Calculated properties

PET-OMat-S (machine-learned potential) gives rhombohedral AuInSeTe (R3m) a shear modulus (VRH average) of 8.99 GPa, an E<sub>VRH</sub> of 24.96 GPa, a C<sub>11</sub> of 64.04 GPa, a C<sub>12</sub> of 48.42 GPa, a C<sub>13</sub> of 17.28 GPa and a C<sub>33</sub> of 52.04 GPa.

GFN1-xTB (tight binding) gives zinc-blende aluminum arsenide a shear modulus (VRH average) of 27.50 GPa, an E<sub>VRH</sub> of 72.57 GPa, a C<sub>11</sub> of 89.98 GPa, a C<sub>12</sub> of 55.56 GPa, a C<sub>44</sub> of 37.65 GPa and a VRH Poisson's ratio of 0.320. In the lab, AlAs (F-43m) shows a shear modulus of 44 GPa, a Young's modulus of 116 GPa, a C11 of 119.9 GPa (zincblende), a C12 of 57.2 GPa (zinc blende, 300 K), a C44 of 57.2 GPa (zinc blende, 300 K) and a Poisson's ratio of 0.27.

MACE-MPA-0 (machine-learned potential) gives monoclinic VW<sub>2</sub>Ge<sub>6</sub> (C2/m) a shear modulus (VRH average) of 121.6 GPa, an E<sub>VRH</sub> of 287.8 GPa, a maximum zone-centre vibrational frequency of the computational cell of 239.0 cm^-1, a VRH Poisson's ratio of 0.183, a longitudinal acoustic velocity (polycrystalline average) of 5.508 km/s and a polycrystalline transverse sound velocity of 3.430 km/s.

PET-OMat-S+D3(BJ) (machine-learned potential) gives trigonal Te (P3121) a shear modulus (VRH average) of 12.05 GPa, an E<sub>VRH</sub> of 32.28 GPa, a C<sub>11</sub> of 44.42 GPa, a C<sub>12</sub> of 20.61 GPa, a C<sub>13</sub> of 37.97 GPa and a C<sub>33</sub> of 53.78 GPa. Experiment gives Te (P3121) a shear modulus of 15.4 GPa, a Young's modulus of 41.2 GPa (A8), a C11 of 32.7 GPa (single crystal, 295 K, sound velocity), a C12 of 9 GPa (single crystal, 293 K, ultrasonic), a C13 of 24.9 GPa (single crystal) and a C33 of 72.2 GPa (trigonal, single crystal).

PET-OMat-S (machine-learned potential) predicts that monoclinic Sc<sub>3</sub>B<sub>5</sub>P<sub>8</sub> (Pm) has a shear modulus (VRH average) of 53.68 GPa, an E<sub>VRH</sub> of 127.1 GPa and a maximum zone-centre vibrational frequency of the computational cell of 805.8 cm^-1.

Stillinger-Weber (force field) predicts that Cd2HgSe2S (P3m1) has a shear modulus (VRH average) of 28.87 GPa, an E<sub>VRH</sub> of 73.78 GPa, a C<sub>11</sub> of 97.22 GPa, a C<sub>12</sub> of 35.67 GPa, a C<sub>13</sub> of 33.00 GPa and a C<sub>33</sub> of 100.7 GPa.

PET-MAD-S 1.6 (machine-learned potential) gives orthorhombic TiNbSi<sub>4</sub> (Amm2) a shear modulus (VRH average) of 94.10 GPa and an E<sub>VRH</sub> of 230.6 GPa.

PET-MAD-S 1.6 (machine-learned potential) predicts that orthorhombic Ta<sub>4</sub>CN<sub>3</sub> (Fmm2) has a shear modulus (VRH average) of 209.7 GPa, an E<sub>VRH</sub> of 496.8 GPa, a maximum zone-centre vibrational frequency of the computational cell of 642.0 cm^-1 and a formation energy referenced to the P-6m2 phases of TaC and TaN of -90.72 meV atom⁻¹.

PET-OMat-S (machine-learned potential) predicts that RuPtCu2Al4 (Cmm2) has a shear modulus (VRH average) of 80.87 GPa, an E<sub>VRH</sub> of 207.5 GPa and a VRH Poisson's ratio of 0.283.

MACE-MPA-0 (machine-learned potential) predicts that Al2SiO5 (Cmcm) has a shear modulus (VRH average) of 118.6 GPa, an E<sub>VRH</sub> of 301.9 GPa, a VRH Poisson's ratio of 0.273, a longitudinal acoustic velocity (polycrystalline average) of 10.35 km/s, a polycrystalline transverse sound velocity of 5.782 km/s and an elastic-constant Debye temperature T<sub>D</sub> of 905.3 K. When Al2SiO5 (Pnnm) is measured, the transverse speed of sound is 5.65 km/s (Voigt average of Brillouin elastic constants of Vaughan and Weidner). When Al2SiO5 (andalusite, Pnnm) is measured, the longitudinal speed of sound is 9.763 km/s (single crystal, Voigt average of single-crystal stiffnesses, Brillouin scattering). When Al2SiO5 (sillimanite, Pnma) is measured, the shear modulus is 91.5 GPa (single crystal, 298 K, isotropic aggregate value), the Young's modulus is 235.9 GPa, the Poisson's ratio is 0.271 (single crystal, 298 K, Hill average from single-crystal elastic constants, Brillouin scattering) and the Debye temperature is 772 K (from elastic constants).

PET-OMat-S (machine-learned potential) predicts that HfTa2Ge4Si2 (P2) has a shear modulus (VRH average) of 96.65 GPa, an E<sub>VRH</sub> of 238.3 GPa, a maximum zone-centre vibrational frequency of the computational cell of 358.9 cm^-1 and a formation energy referenced to the C222 phases of Ta<sub>3</sub>Ge<sub>4</sub>Si<sub>2</sub> and Hf<sub>3</sub>Ge<sub>4</sub>Si<sub>2</sub> of -3.291 meV atom⁻¹.

MACE-MPA-0+D3(BJ) (machine-learned potential) gives monoclinic zinc metasilicate (ZnSiO<sub>3</sub>) (C2/m) a shear modulus (VRH average) of 50.42 GPa, an E<sub>VRH</sub> of 126.9 GPa, a maximum zone-centre vibrational frequency of the computational cell of 838.0 cm^-1, a VRH Poisson's ratio of 0.258, a longitudinal acoustic velocity (polycrystalline average) of 5.813 km/s and a polycrystalline transverse sound velocity of 3.319 km/s.

MACE-MPA-0 (machine-learned potential) gives Na2Ga2SiGe3O12 (P1) a shear modulus (VRH average) of 49.92 GPa, an E<sub>VRH</sub> of 127.8 GPa, a maximum zone-centre vibrational frequency of the computational cell of 942.9 cm^-1, a formation energy referenced to the C2/c phases of NaGaSi<sub>2</sub>O<sub>6</sub> and NaGaGe<sub>2</sub>O<sub>6</sub> of 2.635 meV atom⁻¹, a VRH Poisson's ratio of 0.280 and a longitudinal acoustic velocity (polycrystalline average) of 6.081 km/s.

MACE-MPA-0 (machine-learned potential) gives monoclinic ZrTi<sub>2</sub>VC<sub>2</sub>N<sub>2</sub> (P2/m) a shear modulus (VRH average) of 159.8 GPa, an E<sub>VRH</sub> of 399.8 GPa, a maximum zone-centre vibrational frequency of the computational cell of 692.8 cm^-1 and a formation energy referenced to the R-3m phases of Ti<sub>3</sub>VC<sub>2</sub>N<sub>2</sub> and Zr<sub>3</sub>VC<sub>2</sub>N<sub>2</sub> of 41.72 meV atom⁻¹.

MACE-MPA-0 (machine-learned potential) predicts that monoclinic Mg<sub>3</sub>ZnHg<sub>2</sub>O<sub>6</sub> (C2) has a shear modulus (VRH average) of 30.62 GPa, an E<sub>VRH</sub> of 83.02 GPa, a maximum zone-centre vibrational frequency of the computational cell of 498.5 cm^-1 and a formation energy referenced to the P-4m2 phases of MgZnO<sub>2</sub> and MgHgO<sub>2</sub> of 7.865 meV atom⁻¹.

DFT (PBEsol) gives Sc2ZnS4 (Fd-3m) a shear modulus (VRH average) of 33.64 GPa, an E<sub>VRH</sub> of 88.88 GPa, a C<sub>11</sub> of 116.4 GPa, a C<sub>12</sub> of 65.96 GPa and a C<sub>44</sub> of 40.81 GPa.

SevenNet-l3i5 (machine-learned potential) gives triclinic ordered Sn<sub>0.25</sub>Ge<sub>0.25</sub>Si<sub>0.5</sub>O<sub>2</sub> (P1) a shear modulus (VRH average) of 13.17 GPa, an E<sub>VRH</sub> of 33.45 GPa, a maximum zone-centre vibrational frequency of the computational cell of 1092 cm^-1, a formation energy referenced to the Cc phases of GeSiO<sub>4</sub> and SnSiO<sub>4</sub> of -2.075 meV atom⁻¹, a VRH Poisson's ratio of 0.270 and a longitudinal acoustic velocity (polycrystalline average) of 4.070 km/s.

DFT (PBE) predicts that monoclinic Fe<sub>2</sub>SbAsS<sub>2</sub> (Pc) has a shear modulus (VRH average) of 100.9 GPa, an E<sub>VRH</sub> of 239.7 GPa, a VRH Poisson's ratio of 0.188, a longitudinal acoustic velocity (polycrystalline average) of 6.322 km/s and a polycrystalline transverse sound velocity of 3.920 km/s.

EAM (force field) gives cubic Al<sub>12</sub>Ag<sub>3</sub>Au (Im-3m) a shear modulus (VRH average) of 26.20 GPa, an E<sub>VRH</sub> of 71.91 GPa, a maximum zone-centre vibrational frequency of the computational cell of 270.3 cm^-1, a VRH Poisson's ratio of 0.372, a longitudinal acoustic velocity (polycrystalline average) of 4.962 km/s and a polycrystalline transverse sound velocity of 2.237 km/s.

PET-OMat-S+D3(BJ) (machine-learned potential) predicts that monoclinic ordered In<sub>0.8</sub>Al<sub>0.2</sub>P<sub>0.8</sub>As<sub>0.2</sub> (Cm) has a shear modulus (VRH average) of 32.29 GPa, an E<sub>VRH</sub> of 83.29 GPa, a maximum zone-centre vibrational frequency of the computational cell of 420.4 cm^-1, a VRH Poisson's ratio of 0.290, a Vickers hardness H<sub>V</sub> from an empirical formula of 4.876 GPa and a longitudinal acoustic velocity (polycrystalline average) of 4.884 km/s.

SevenNet-l3i5 (machine-learned potential) predicts that orthorhombic CaCdS<sub>2</sub>O<sub>8</sub> (Amm2) has a shear modulus (VRH average) of 26.69 GPa and an E<sub>VRH</sub> of 70.40 GPa.

Stillinger-Weber (force field) gives monoclinic ordered Cd<sub>0.8</sub>Zn<sub>0.2</sub>Se<sub>0.2</sub>S<sub>0.8</sub> (Cm) a shear modulus (VRH average) of 35.30 GPa, an E<sub>VRH</sub> of 88.97 GPa, a maximum zone-centre vibrational frequency of the computational cell of 424.4 cm^-1, a formation energy referenced to the Cm phases of Cd<sub>4</sub>ZnS<sub>5</sub> and Cd<sub>4</sub>ZnSe<sub>5</sub> of 1.836 meV atom⁻¹, a VRH Poisson's ratio of 0.260 and a longitudinal acoustic velocity (polycrystalline average) of 4.694 km/s.

DFT (PBEsol) gives RuNiSi2 (Pmn21) a shear modulus (VRH average) of 119.3 GPa, an E<sub>VRH</sub> of 301.5 GPa, a VRH Poisson's ratio of 0.264, a longitudinal acoustic velocity (polycrystalline average) of 7.235 km/s, a polycrystalline transverse sound velocity of 4.098 km/s and an elastic-constant Debye temperature T<sub>D</sub> of 582.7 K.

PET-OMat-S (machine-learned potential) predicts that rhombohedral Mn<sub>2</sub>NiAuSb<sub>2</sub> (R3m) has a shear modulus (VRH average) of 28.48 GPa, an E<sub>VRH</sub> of 77.18 GPa, a C<sub>11</sub> of 124.7 GPa, a C<sub>12</sub> of 68.56 GPa, a C<sub>13</sub> of 67.66 GPa and a C<sub>33</sub> of 141.4 GPa.